Task: estimate the r2SCAN result for cubic aluminium (Ia-3).
Answer: volume per atom 23.6 A^3/atom
Experiment gives Al (Fm-3m) a volume of 16.60 Å³/atom (diffraction).

Task: estimate the HSE06+D3 result for triclinic C16H12N8S2 (P-1) (remark: doubtful).
Answer: effective mass of electrons 5.13 m_0

Q: What does PBEsol give for tetragonal AgZrNO (P4/mmm) (at 10 GPa)?
A: The electronic density of states near the Fermi level (within about 0.2 eV) is 0.216 states/eV per atom and the average Fermi velocity is 6.698 10⁵ m/s.

Q: What does MACE-MPA-0 (machine-learned potential) give for CoPt2AgAl4 (Pmmm)?
A: The volume per atom is 14.2 A^3/atom.

Q: What does MACE-MPA-0 (machine-learned potential) give for Ga2AlPS3 (Cm) (remark: without LO-TO splitting)?
A: The highest optical phonon frequency at Γ is 466 cm-1.

Task: estimate the optB86b-vdW result for monoclinic Cu4In3Bi (C2/c).
Answer: electronic density of states near the Fermi level (within about 0.4 eV) 0.363 states/eV per atom

Q: What does HSE06 give for tetragonal PtRu8 (I4/mmm)?
A: The electronic density of states near the Fermi level (within about 0.2 eV) is 0.845 states/eV per atom.

Q: What does HISS+SOC give for orthorhombic NaGaSTe (Ima2) (at 4.5 GPa)?
A: The effective mass of electrons is 0.29 m_0.

Task: estimate the LC-ωPBE result for CuSO4 (C2/c).
Answer: highest spin moment of any atom 0.767 Bohr magnetons
Experimentally, CuSO4 (CuSO4 type, Pnma) has an ordered moment of 0.8 μB (for Cu, neutron diffraction).

Task: estimate the MACE-MPA-0 (machine-learned potential) result for triclinic Ag2CuAsO4 (P1).
Answer: B0 58 GPa

Task: estimate the vdW-DF3-opt2 result for monoclinic gold monosulfide (P21/c).
Answer: polycrystalline shear modulus in the Voigt-Reuss-Hill approximation 18.92 GPa, E_Hill 50.51 GPa, Poisson's ratio (Hill) 0.335, vL (polycrystal) 2.859 km/s and shear sound speed (polycrystalline) 1.423 km/s

Task: estimate the PBEsol result for tetragonal CoNi5Si3 (I-4m2).
Answer: elastic tensor component C33 286.1 GPa, elastic tensor component C44 66.46 GPa, Poisson's ratio (Hill) 0.356, vL (polycrystal) 6.369 km/s, shear sound speed (polycrystalline) 3.014 km/s and Debye temperature (elastic) 441.3 K

Task: estimate the r2SCAN result for HgSnZn2Te4 (C2/m).
Answer: average distance from the Hg site to its 6 nearest neighbors 3.094 Å

Q: What does HSE06 give for tetragonal K2NaSnOF5 (I4mm)?
A: The ΔEf is -2.61 eV atom⁻¹.

Q: What does PBEsol give for NiAgCu6 (Pmm2) (-1% biaxial strain in the (010) plane)?
A: The volume per atom is 11.8 A^3/atom.

Task: estimate the PBE+U result for Na3Li5MnO6 (Cmc21).
Answer: magnetization M 0.20 μB per atom

Q: What does GAM give for trigonal NiRhF6 (P-31c)?
A: The magnetization M is 0.38 μB per atom.

Task: estimate the PBEsol result for orthorhombic Cd3HgS4 (Amm2) (+1.5% biaxial strain in the (010) plane, other dimensions held).
Answer: strong optical absorption onset E_onset at 10 μm⁻¹ 2.197 eV, reflectance at 589 nm 22.96 %, real refractive index (589 nm) 2.770, k (589 nm) 0.410, real refractive index (193 nm) 2.298 and k (193 nm) 1.601

Q: What does r²SCAN+rVV10 give for orthorhombic NaNCO (Cmcm) (on the lattice of AgNCO)?
A: The polycrystalline shear modulus in the Voigt-Reuss-Hill approximation is 14.90 GPa, the E_Hill is 37.56 GPa and the Poisson's ratio (Hill) is 0.260.

Task: estimate the r2SCAN result for Na3PuO4 (Fmmm) (+3.6% biaxial strain in the (001) plane).
Answer: magnetization M 0.38 μB per atom

Task: estimate the WC result for cubic Co2FeSi (Fm-3m) (+5.4% shear strain between [001] and [110]).
Answer: magnetization M 1.29 μB per atom
Experimentally, unstrained Co2FeSi (Fm-3m) has a saturation moment per atom of 1.48 μB (1.8 K, SQUID magnetometry).

Task: estimate the PBEsol result for trigonal In6Ag2Ga (P-3m1).
Answer: volume per atom 23.3 A^3/atom

Q: What does sX-LDA give for PbS (Amm2)?
A: The calculated Eg (direct) is 0.843 eV.
Experimentally, PbS (rocksalt, Fm-3m) has a smallest direct gap of 0.41 eV (300 K).

Q: What does r²SCAN+rVV10 give for rhombohedral Ca3Ni7SiGe (R3m)?
A: The electronic density of states near the Fermi level (within about 0.4 eV) is 0.543 states/eV per atom.

Q: What does HSE12s+SOC give for orthorhombic In5PAs3Sb (Imm2)?
A: The calculated Eg (direct) is 0.234 eV.

Q: What does r²SCANh give for triclinic Au2N4TeSe (P-1) (P-1 order with 100% unlike pairs)?
A: The calculated band-gap energy is 1.69 eV.

Q: What does DD-r²SCANH give for monoclinic Si4H8N2S2 (C2/c)?
A: The calculated Eg (direct) is 6.272 eV.

Q: What does HSE06 give for rhombohedral MgPb2Sn2Te5 (R3m)?
A: The calculated band-gap energy is 0.57 eV.

Task: estimate the PBEsol result for tetragonal MnZn (P4/mmm) (on the lattice of MnAl).
Answer: vL (polycrystal) 4.877 km/s, shear sound speed (polycrystalline) 2.580 km/s and Debye temperature (elastic) 367.4 K

Task: estimate the HSE06 result for orthorhombic Pb3Zn2S2Te3 (Imm2) (on the lattice of Cd3Zn2S2Te3).
Answer: calculated band-gap energy 0.44 eV

Task: estimate the r2SCAN result for tetragonal Fe3Pt12Cu (P4/mmm) (remark: not the ground state).
Answer: electronic density of states near the Fermi level (within about 0.4 eV) 0.758 states/eV per atom, spin polarization near EF -14.39 %, polycrystalline shear modulus in the Voigt-Reuss-Hill approximation 88.83 GPa, E_Hill 237.9 GPa, elastic tensor component C11 334.7 GPa and elastic tensor component C12 198.7 GPa

Q: What does r2SCAN give for rhombohedral LaCrH6 (R-3m)?
A: The ΔEf is -0.31 eV atom⁻¹.